1. Fe3N2 (I4/mmm), spins alternating (100) planes: PBEsol+SOC net magnetic moment μ 0.0 μ_B/atom
2. orthorhombic trinickel aluminide (#65): optB88-vdW (remark: doubtful: it includes the strain energy of another functional's geometry) E_form -0.4 eV per atom; vs expt.: Ni3Al (Pm-3m): formation enthalpy = -160 kJ/mol (give or take 0.017, at room temperature, by solution calorimetry)
3. cubic Bi2 N1 Sb1 Zn6 (#225): DFT-PBEsol E_form 0.3 eV per atom
4. HfNI (P4/nmm): rev-vdW-DF2 theoretical density 8.178 g/cm^3, average distance from each atom to its closest neighbor 2.515 Å, unit-cell edge length a 3.762 Å, lattice constant c 9.166 Å, average nearest-neighbor distance at the 4-coordinate Hf site 2.112 Å
5. NbSeTe, sheet, on the lattice of MoSeTe: DFT-PBEsol (remark: doubtful) work function Φ 4.8 eV
6. orthorhombic Pt-Ni compound Pt₅Ni₃ (#65): DFT-r2SCAN E_form -0.1 eV per atom
7. tetragonal molybdenum(IV) oxide, biaxially strained by +1.5% in the (110) plane, cell otherwise fixed: DFT-r2SCAN net magnetic moment μ 0.7 μ_B/atom
8. La4Zn3Cu (Pmm2): DFT-PBEsol calculated VBM–CBM gap 0.0 eV
9. TaWIrCo5 (Amm2): r2SCAN+rVV10 DOS within ~0.2 eV of EF 0.802 states/eV per atom
10. monoclinic Rb3 Se1 Ta1 Te3 (#8), Cm site ordering, fraction of unlike pairs = 47%: PET-OMat-S (machine-learned potential) maximum phonon frequency at Γ (simulation cell) 274.8 cm-1
11. MnPtPd2 (P4/mmm): DFT-PBEsol DOS within ~0.2 eV of EF 1.035 states/eV per atom, spin polarization around the Fermi energy 18.09 %, polycrystalline shear modulus in the Voigt-Reuss-Hill approximation 81.03 GPa, aggregate Young's modulus Y (VRH) 214.6 GPa, elastic stiffness c11 267.0 GPa, elastic stiffness c12 161.3 GPa
12. monoclinic Cd2 Ge3 O8 (#12), -2.4% [100] uniaxial strain: DFT-r2SCAN electron effective mass m* 0.26 m_e
13. La2ZnPtO6 (C2/m): DFT-PBEsol (remark: doubtful) electron effective mass m* 1.56 m_e
14. C2H6N10O2 (P-1), at 3 GPa: r2SCAN+D3(BJ) (remark: doubtful: two programs disagree under rVV10) electron effective mass m* 2.82 m_e
15. tetragonal V-Rh compound VRh₈ (#139), under 6 GPa: DFT-HSE06 (remark: doubtful: the average over energy may be far from the value at the Fermi level itself, and can even change the other way) DOS within ~0.2 eV of EF 0.664 states/eV per atom
16. cubic C6 Cs2 Li1 N6 Ru1 (#225): DFT-PBEsol net magnetic moment μ 0.1 μ_B/atom
17. SrRuCuZn (R3m): vdW-DF-cx DOS within ~0.2 eV of EF 0.534 states/eV per atom
18. orthorhombic Ge1 Hf2 Si3 (#38): PET-OMAD-S (machine-learned potential) E_form -0.6 eV per atom
19. monoclinic S1 Se1 Tl4 (#12), -0.8% (010) biaxial strain: DFT-HSE06 DOS within ~0.2 eV of EF 0.042 states/eV per atom
20. tetragonal Ti-Ni compound Ti₇Ni (#139): DFT-r2SCAN theoretical density 5.082 g/cm^3, average distance from each atom to its closest neighbor 2.703 Å, unit-cell edge length a 4.490 Å, lattice constant c 12.76 Å, average nearest-neighbor distance at the 8-coordinate Ti site 2.769 Å
21. AgZnGaS3 (Cm), -2% biaxial strain in the (001) plane: r2SCANh calculated smallest direct gap 1.984 eV
22. hexagonal Ni-Au-In-Bi compound Ni₃AuInBi (#187): DFT-r2SCAN atomic volume 17 Å³ per atom
23. CuCd2ScTe4 (I-42m): PET-MAD-S 1.6 (machine-learned potential) E_form -0.7 eV per atom
24. trigonal Ge2 Si3 Sn3 (#156), under 2 GPa: MGGAC DOS within ~0.2 eV of EF 0.126 states/eV per atom
25. monoclinic Ti-Nb-Al compound Ti₃NbAl₈ (#8): DFT-r2SCAN atomic volume 16 Å³ per atom
26. monoclinic platinum silver palladium silicide (Pt₄AgPdSi₂) (#8): PET-OMAD-S (machine-learned potential) (remark: without LO-TO splitting) highest Γ-point phonon frequency 363 cm-1
27. Ga4Al2AsSb5 (C2), -0.5% biaxial strain in the (001) plane: DFT-r2SCAN calculated VBM–CBM gap 0.8 eV
28. MoSn3Se8 (P-3m1): rev-vdW-DF2 theoretical density 6.066 g/cm^3, average distance from each atom to its closest neighbor 2.692 Å, unit-cell edge length a 3.751 Å, lattice constant c 24.35 Å, average nearest-neighbor distance at the 6-coordinate Mo site 2.624 Å
29. GePBr (P63mc), at 1 GPa: rev-vdW-DF2 (remark: without LO-TO splitting) highest Γ-point phonon frequency 338 cm-1
30. C22H16N2 (P21/c): PET-OMAD-S+D3(BJ) (machine-learned potential) atomic volume 10 Å³ per atom; vs expt.: volume = 10.29 Å³/atom (120 K, diffraction)
31. SnSeO5 (C2/c), at 6 GPa: DFT-PBEsol photon energy at which the absorption coefficient reaches 10 μm⁻¹ 3.494 eV, spectral reflectance at 589 nm 13.60 %, refractive index at 589 nm 2.169, 589 nm extinction coefficient 0.001, refractive index at 193 nm 2.078, 193 nm extinction coefficient 0.695
32. hexagonal lanthanum(III) oxide, applied [0001]–[11̄00] shear of +2.4%: DFT-PBEsol calculated VBM–CBM gap 3.8 eV; vs expt.: unstrained La2O3 (P-3m1): band gap = 6.0 eV (approximate)